Within RPBE, rhombohedral Zn₁₇La₂ (R3̄m, rhombohedral) (remark: −0.70 eV on another face) is found to have a DFT-RPBE adsorption energy of atomic chlorine minus that of OH of -0.966 eV. Within HSE06 without dispersion (on r2SCAN+D4's structures), 1T-ZrTe₂ (scheme: MBD-FI, parts: layers) is found to have an E_exf (HSE06, no dispersion) of 2.3 meV/Å^2. a (110)-oriented orthorhombic Be₃Ta₂ surface (Cmcm, orthorhombic) was studied in r2SCAN meta-GGA, where its specific surface energy equals 3.02 J/m². Experimentally, BiLa (Fm-3m) has a bulk modulus of 52 GPa (rock salt (B1), powder, high-pressure synchrotron XRD). NaCl-type BiLa was studied in r2SCAN+rVV10, where its B0 equals 53 GPa. Bi2CdO4 (I41/amd) was studied in r2SCAN meta-GGA, where its heat of formation equals -1.28 eV per atom. Within r2SCAN meta-GGA, orthorhombic AlInN₂ (Pna2₁, orthorhombic) (anion: N) is found to have a hydrolysis energy (forming NH₃) of -1.34 eV per H₂O. In2GeTe (I-42d) was studied in r2SCAN+rVV10, where its volume per atom equals 32.2 Å³/atom. orthorhombic GaCo₆Fe₅ (Immm, orthorhombic) was studied in r2SCAN meta-GGA, where its shear modulus G equals 117 GPa and its E-modulus equals 295 GPa. monoclinic Sr₅Ba₂B₄S₁₃ (C2/c, monoclinic) was studied in r2SCAN+rVV10, where its density equals 3.46 g/cm³, its E_compound − E_competing phases equals -5 meV per atom and its E_coh per atom equals 5.03 eV per atom. Within DFT (PBEsol), orthorhombic CaGe (Cmcm, orthorhombic) is found to have a B0 of 51 GPa. Within r2SCAN+rVV10, the (010) surface of CaZnSe2 (Pmn21) (remark: about 2.3 eV more on a face of like energy) is found to have a semilocal EA of 1.83 eV and a semilocal ionisation potential IP = E_vac − EV of 3.84 eV. monoclinic HgCu₂GeTe₂Se₂ (C2, monoclinic) was studied in the study of doping limits (r2SCAN+rVV10, against HSE06's band edges), where its n-type dopability limit below the conduction-band minimum (CBM) equals 0.02 eV, its p-type Fermi level limit above Ev equals -0.13 eV and its lower of the n-type and p-type doping limits equals -0.13 eV. tetragonal Re₂NaO₆ (P4/mmm, tetragonal) was studied in r2SCAN meta-GGA, where its heat of formation equals -1.84 eV per atom. Within r2SCAN+rVV10, rhombohedral GaBa (R3̄m, rhombohedral) is found to have a B0 of 20 GPa. Within r2SCAN meta-GGA, SrNiIn4 (Cmcm) is found to have a shear modulus G of 32 GPa and an E-modulus of 81 GPa. Within r2SCAN meta-GGA, a neutral vacancy on the In sublattice (V_In) in cubic InIrLi₂ (F4̄3m, cubic) is found to have a total magnetic moment change ΔM upon vacancy formation of 0.00 μB.